First-principles data

Formula; Symmetry; Functional; E_f [eV/atom]; experiment
Ba2SrAu2; P4/mbm, tetragonal; DFT (r2SCAN); -0.66; -
CrAt2; C2/m; r2SCAN+rVV10; -0.35; -
In2Ge3Br8; C2/m; r2SCAN+rVV10; -0.57; -
LiSr4Ag3; Pmm2, orthorhombic; DFT (r2SCAN); -0.21; -
BaCaZr8(PO4)12; P-1; DFT (r2SCAN); -3.02; -
Mg2Cu; I4/mcm; DFT (r2SCAN); -0.09; Mg2Cu (Fddd): formation enthalpy = -29 kJ/mol (by calorimetry)
CaFe3(CO3)4; R3, rhombohedral; r2SCAN+U; -1.82; -
La3Pt4Zn2; C2/m, monoclinic; DFT (r2SCAN); -1.05; -
Ba3CaMg; Cmcm, orthorhombic; DFT (r2SCAN); 0.04; -
Y5Co2Si; I4/mcm, tetragonal; DFT (r2SCAN); -0.27; -
SrCaGe4; Immm; DFT (r2SCAN); -0.46; -
La8Ir4Pt; C2/m, monoclinic; DFT (r2SCAN); -0.79; -
Y5Fe2In4; Pbam, orthorhombic; DFT (r2SCAN); -0.37; -
Li2In2GeS6; Cc; DFT (r2SCAN); -0.93; -
Fr2PaF6; P-3m1, trigonal; DFT (r2SCAN); -3.65; -
PbRuF5; C2/c, monoclinic; DFT (r2SCAN); -2.13; -